In the lab, SrMoO4 (I41/a) shows a formation enthalpy of -370 kcal/mol (298 K).
Task: estimate the DFT-PBE result for scheelite-type SrMoO4 in I41/a.
Answer: formation enthalpy -2.6 eV per atom

Task: estimate the DFT-PBE result for the PtNi2Al3 (010) surface in Cmmm (film 12.3 angstroms in thickness) (remark: doubtful: it includes the strain energy of another functional's geometry).
Answer: surface formation energy 1.5 J/m²

Task: estimate the DFT-PBEsol result for the TaNbCN (11-20) surface in R3m (film 9.4 angstroms in thickness).
Answer: surface formation energy 3.0 J/m²

Q: What does DFT-PBE give for Nb_Ta^{×} in TaNbWP3 in P3m1 (periodic cell with 24 atoms)?
A: The electronic DOS in a window of about ±0.4 eV centered on the Fermi energy is 0.346 states/eV per atom.

Task: estimate the DFT-r2SCAN result for a nanosheet of CdZnCl4.
Answer: E_vac − E_CBM 3.6 eV

Q: What does DFT-PBEsol give for the (010) surface of NiNbO4 in P2/c (10.9 Å film)?
A: The electronic DOS in a window of about ±0.2 eV centered on the Fermi energy is 0.381 states/eV per atom, the spin polarisation near the Fermi level is 4.93 % and the largest on-site spin moment is 1.247 μ_B.

Q: What does DFT-HSE06 give for a nanosheet of BiSb3TeSe5?
A: The E_vac − E_CBM is 4.7 eV.

Task: estimate the PET-OMat-S+D3(BJ) (machine-learned potential) result for BiSbSeTe2 in R3m (remark: without LO-TO splitting).
Answer: ω_max(Γ) 172 1/cm

Q: What does DFT (LDA) give for S_F (next to 1 Hg) in Cs2HgF4 in I4/mmm (-1.5% biaxial strain in the (001) plane (indexed on the ordered cell), 1 in 20)?
A: The substitution energy is 4.5 eV.

Task: estimate the MACE-MPA-0 (machine-learned potential) result for a nanosheet of Al2In3GaTe2Se4.
Answer: ΔE_mix vs. isostructural 2D In5GaTe2Se4 and 2D Al5GaTe2Se4 3.462 meV atom⁻¹

Task: estimate the DFT-PBE result for N_O (site 1 of 2) in Na2TaNbO6 in R3 (1 in every 18 substituted).
Answer: unit-cell parameter a 5.559 angstrom, unit cell dimension c 13.87 angstrom, avg. dopant–NN distance (2 neighbors) 2.027 angstrom and lattice volume change on a per-atom basis 0.798 %

Q: What does PET-OMat-S (machine-learned potential) give for Pb_Ga in GaAlNP in P3m1 (1 in every 9 substituted)?
A: The substitution energy is 1.3 eV.

Task: estimate the DFT-PBE result for the HfZrC2 (10-10) surface in R-3m (film 3.8 angstroms in thickness).
Answer: IP 3.7 eV

Q: What does DFT-PBEsol give for the (010) surface of MgCdZn2O4 in Cm (5.0 Å film)?
A: The IP is 5.8 eV.

Measurements on KCl (Fm-3m) find an ionisation energy of 8.6 eV (slow-electron absorption).
Q: What does DFT-r2SCAN give for the (001) surface of rock-salt KCl in Fm-3m (12.5 Å film)?
A: The IP is 6.5 eV.

Task: estimate the LDA+U result for Mn substituting for Li (site 1 of 2) in beta-Li3PO4 in Pmn21 (8.33% Mn).
Answer: total spin moment per cell 4.031 μ_B and largest on-site spin moment 4.031 μ_B

Task: estimate the DFT-r2SCAN result for V_Si^{×} (next to 3 Si and 1 Sn) in SnSi3 in R3m (periodic cell with 28 atoms).
Answer: average outward breathing displacement of the defect's nearest neighbours -0.469 angstrom and maximum atomic displacement in the host lattice 2.166 angstrom

Task: estimate the PET-OMat-S (machine-learned potential) result for the (100) surface of Si3C2Ge in I-4m2 (9.8 Å film).
Answer: surface formation energy 1.1 J/m²

Q: What does DFT-PBEsol give for the V2MnFe (110) surface in P4/mmm (film 6.0 angstroms in thickness) (remark: doubtful)?
A: The net spin moment is 0.2 μB per atom.

Q: What does DFT (LDA) give for a nanosheet of PbSn2O3 in P21/m (N = 2 layers)?
A: The E_vac − E_CBM is 3.2 eV.

Task: estimate the DFT-r2SCAN result for the (001) surface of rock-salt ScS in Fm-3m (7.7 Å film) (remark: doubtful: it includes the strain energy of another functional's geometry).
Answer: surface formation energy 0.5 J/m²

Task: estimate the DFT-PBE result for H_i^{×} in rhombohedral bismuth in R-3m (periodic cell with 32 atoms).
Answer: maximum atomic displacement in the host lattice 0.239 angstrom

Task: estimate the PBE+D3(BJ) result for a nanosheet of Hf3S5Te in Cm (1L).
Answer: ⟨d_NN⟩ 2.562 angstrom, z_max − z_min of the atomic positions 3.422 angstrom, unit-cell parameter a 3.649 angstrom and length of lattice vector b 18.99 angstrom

Experimentally, Fe (bcc, Im-3m) has a work function of 4.81 eV (single crystal, (111) face, photoemission).
Q: What does DFT (LDA) give for the iron (111) surface in Fm-3m (film 9.8 angstroms in thickness) (remark: doubtful)?
A: The work function is 5.3 eV.